the AgAl3 (010) surface [C2/m, #12] (7.4 Å thick film) was studied in EAM (force field), where its surface energy σ equals 1.1 J/m². Within WC, Bi3GaO6 [R3, #146] is found to have a calculated band gap of 2.0 eV. PtNiCu2 [C2/m, #12] was studied in optB88-vdW (remark: doubtful: it includes the strain energy of another functional's geometry), where its formation energy per atom equals -0.1 eV/atom. Within HSE06@PBE, the (111) surface of SnF2 [Fm-3m] (6.7 Å film) is found to have a calculated smallest direct gap of 5.150 eV. Within PBEsol, a neutral Nb-on-Al antisite (site 1 of 5) in NbMoAl10 [P312] (36-atom cell) is found to have a mean density of states in a window of roughly ±0.4 eV centred on E_F of 0.335 states/eV per atom. Within PET-MAD-S 1.6+D3(BJ) (machine-learned potential), the (001) surface of Li2TiF6 [P42/mnm] (4.5 Å film) is found to have a surface energy σ of 0.5 J/m². An Y atom occupying a Hf lattice site (Y(Hf)) (next to 4 C and 2 N) in Hf4C3N [Pm-3m, #221] (Y doping level: 25%) was studied in LDA+SOC, where its mean density of states in a window of roughly ±0.4 eV centred on E_F equals 0.147 states/eV per atom. Within PBEsol, a C atom occupying a N lattice site (C(N)) in TaMoN2 [P63/mmc, #194] (substituted fraction x = 1/16) (remark: doubtful: the cells may differ in a second way, such as a distortion that only some of them made, so their differences needn't come from the stated change) is found to have a mean density of states in a window of roughly ±0.4 eV centred on E_F of 0.261 states/eV per atom. Within PBEsol, the HfW (100) surface [Cmmm, #65] (8.3 Å thick film) is found to have a work function φ of 3.7 eV. diamond-cubic Ge was studied in GFN1-xTB (tight binding), where its maximum phonon frequency at Γ (simulation cell) equals 219.4 cm^-1. Within optB86b-vdW, the LaTiTaO6 (11-20) surface [P312, #149] (10.5 Å thick film) (remark: doubtful: it includes the strain energy of another functional's geometry) is found to have a surface energy σ of 1.2 J/m². Within r2SCAN, the La2GaAl2As (010) surface [Imm2, #44] (6.5 Å thick film) is found to have a work function φ of 3.2 eV. A neutral O interstitial in Al2NP [R-3m] (28-atom cell) was studied in TPSS, where its mean density of states in a window of roughly ±0.4 eV centred on E_F equals 0.126 states/eV per atom. Within HSE06@PBE, a sheet of GaSe [P-6m2] (3 layers) is found to have a calculated smallest direct gap of 1.976 eV. Experiment gives bulk GaSe (P-6m2) a smallest direct gap of 2.13 eV (10 K, quoted from Cingolani 1988). Within PBEsol, In2Ga3Sb5 [Imm2, #44] is found to have a θ_D from the mean sound velocity of 225.5 K. Within LDA, the neutral Cd vacancy (V(Cd)) in PbCdTe2 [R-3m, #166] (periodic cell with 28 atoms) (remark: doubtful) is found to have a mean density of states in a window of roughly ±0.4 eV centred on E_F of 0.327 states/eV per atom. HfPtSi [Pnma, #62] was studied in r2SCAN, where its cell length a equals 6.563 Å, its unit cell dimension b equals 3.882 Å, its lattice constant c equals 7.517 Å, its ρ equals 13.93 g cm⁻³, its mean NN distance equals 2.554 Å and its minimum interatomic distance equals 2.465 Å. As measured, HfPtSi (Pnma) has a = 6.55, b = 3.881, c = 7.505 Å (quoted from experiment, on the paper's own axes). Within PBE, the Ta2GaAl (110) surface [Pmmm, #47] (11.6 Å thick film) is found to have a mean density of states in a window of roughly ±0.2 eV centred on E_F of 0.522 states/eV per atom. Within PBE, CdZnTe2 [P3m1, #156] is found to have a calculated widest DOS gap near the Fermi level E_F of 0.622 eV and a calculated E_LUMO − E_HOMO of 0.622 eV. Within PBE, CuP2 [P21/c, #14] is found to have an atomic volume of 16 Å³/atom. When CuP2 (P21/c) is measured, the volume is 16.14 Å³/atom (diffraction). Neutral interstitial Se (Se(i)) in MnSe [C2/m, #12] (+2% biaxial strain in the (11-20) plane, 36-atom supercell) was studied in PBEsol (remark: doubtful), where its cell spin magnetic moment equals 0.000 μ_B. Within PBE, the GeSiO4 (010) surface [Cmmm, #65] (12.3 Å thick film) is found to have an ionisation energy of 8.0 eV. A Li atom occupying a Pt lattice site (Li(Pt)) (next to 5 Al, 3 Cu and 3 Pt) in Pt2CuAl2 [P3m1, #156] (substituted fraction x = 1/12) was studied in PBEsol, where its cell length a equals 4.146 Å, its lattice constant c equals 5.177 Å, its mean distance between the dopant and its 11 nearest neighbours equals 2.599 Å and its relative change in mean atomic volume equals -0.616 %. the fcc Co (111) surface (6.0 Å thick film) was studied in WC, where its mean density of states in a window of roughly ±0.2 eV centred on E_F equals 1.329 states/eV per atom, its spin polarization near E_F equals -78.02 % and its maximum local spin moment equals 1.713 μ_B. Within PBEsol, the YSc2InN4 (100) surface [I-4m2, #119] (6.9 Å thick film) is found to have an electron affinity of 2.9 eV. Within PBEsol, an Au atom occupying a Co lattice site (Au(Co)) in HfCoNiSi2 [C2/m, #12] (substituted fraction x = 1/6) is found to have a cell length a of 10.38 Å, a unit cell dimension b of 3.723 Å, a lattice constant c of 7.436 Å, a mean distance between the dopant and its 4 nearest neighbours of 2.393 Å and a relative change in mean atomic volume of 2.380 %. the Na2PdC2 (11-20) surface [P-3m1, #164] (6.7 Å thick film) was studied in LDA, where its electron affinity equals 3.7 eV. Within PBEsol, the neutral S vacancy (V(S)) in a sheet of Ge2SSe (periodic cell with 36 atoms) is found to have an electron affinity of 3.9 eV. defect chalcopyrite ZnIn2Se4 was studied in PET-OMat-S+D3(BJ) (machine-learned potential), where its formation energy per atom equals -0.6 eV/atom. Within HSE03, a two-dimensional (2D) nanosheet of WSSe [P3m1, #156] (layer count 4) (remark: doubtful) is found to have an ionisation energy of 3.4 eV. InB2N3 [P63/mcm, #193] was studied in HSE06@PBE, where its calculated band gap equals 3.4 eV. A (010) surface slab of CrMnAs2 (approximately 12 Å thick, indexed in the unit cell of the ordered structure) was studied in revPBE, where its total magnetic moment per atom equals 1.0 Bohr magnetons per atom.